1T-palladium diselenide, P = 2 GPa by r2SCAN+D3(BJ) => volume 19.1 Å³/atom; vs measured: PdSe2 (Pbca) at ambient pressure: volume = 21.20 Å³/atom (diffraction)
HfV$_2$PtS$_8$ (No. 12) by PBEsol => longitudinal speed of sound in a polycrystal 3.894 km/s, transverse speed of sound in a polycrystal 2.196 km/s, elastic Debye temperature 273.8 K
ZnN6 (C2), -1.6% biaxial strain in the (001) plane by PBEsol => energy relative to the unstrained cell 1.034 meV/atom, mean in-plane stress, positive in tension -0.732 GPa
lanthanum copper oxysulfide (No. 67) by r2SCAN => density 5.707 g/cm³, mean distance to the nearest neighbour 2.272 Å, lattice constant a 5.700 Å, lattice constant b 5.734 Å, lattice constant c 8.919 Å, mean distance from the Cu site to its 2 nearest neighbours 2.172 Å; vs measured: LaCuOS (P4/nmm): density = 6.14 g/cm³ (measured density)
Ag$_3$Ga (No. 221) by PBEsol => volume 16.4 Å³/atom
CdSbP (No. 24) by HSE06 => formation energy -0.08 eV/atom
Cd$_3$Zn$_4$Se$_7$ (No. 160), (0001) biaxial strain, ε = -2% by PBEsol => energy relative to the unstrained cell 6.457 meV/atom, mean in-plane stress, positive in tension -2.129 GPa
Ca$_4$SSe$_2$Te (No. 115) by PBEsol => formation energy -1.69 eV/atom
Ag3Te2 (P4mm) by MS1 => volume 24.3 Å³/atom
MgHg$_3$Se$_4$ (No. 215) by LDA (remark: without LO-TO splitting) => highest zone-center phonon frequency 278 cm-1
KCuTe (No. 187) by evGW0@r2SCAN => theoretical band gap 1.45 eV
AlBAsSb (No. 160), P = 2 GPa by HSE06 => theoretical band gap 0.00 eV
MgAg$_2$GeS$_4$ (No. 111) by HSE06 => theoretical smallest direct gap 1.841 eV
zinc aluminate spinel (No. 227), (001) biaxial strain, ε = -1.5% by HSE06+BSE => refractive index at 589 nm with excitons 1.828; vs measured: unstrained ZnAl2O4 (gahnite, Fd-3m): refractive index = 1.82 (at 589 nm, natural mineral)
TaRuFeZn (No. 216) by HISS => volume 14.1 Å³/atom
PbCd$_2$SeTe$_2$ (No. 8), ε_[010] = -0.75%, uniaxial by LDA => volume 34.1 Å³/atom